Simulation summary

DFT (r2SCAN) predicts that ordered Hf₀.₅Ti₀.₅N in R3m has a formation energy from the elements of -1.6 eV atom⁻¹.
HSE06@PBE predicts that hawleyite (CdS) (+3.6% uniaxial strain along [111]) has a calculated minimum direct energy gap of 1.899 eV. In experiments on unstrained CdS (F-43m), the band gap is 2.5 eV.
PET-OMAD-S (machine-learned potential) predicts that L10 ZnPt has an incompressibility of 187 GPa.
DFT (PBE) predicts that Zn₄SO₃ in P4̄3m has a calculated Eg of 0.4 eV.
DFT (PBEsol) predicts that Cu in Fm-3m (remark: doubtful) has a C11 of 206.3 GPa, a Poisson's ratio (Voigt–Reuss–Hill average) of 0.341 and a speed of sound (longitudinal, polycrystalline) of 5.130 km/s. As measured, it has a C11 of 168.4 GPa (fcc), a Poisson's ratio of 0.33 (fcc, approximate) and a longitudinal speed of sound of 4620 m/s (mode not stated in source).
DFT (PBE) predicts that TiWN in R3m has a DOS within ~0.2 eV of EF of 0.587 states/eV per atom and an average band velocity magnitude at EF of 3.876 10⁵ m/s.
GW (G₀W₀@PBE) predicts that half-Heusler SnNiTi has a calculated minimum direct energy gap of 1.604 eV.
BLYP gives BPS₄ in I4̄ (remark: doubtful) a directional harmonic mean hole mass ⟨1/mh*⟩⁻¹ of 1.197 m₀.